formula, space group, lab value, theory, atomic volume [Å^3/atom]
CaGa2O4 (calcium gallate), P21/c, volume 13.29 Å³/atom (diffraction), r²SCANh, 13.2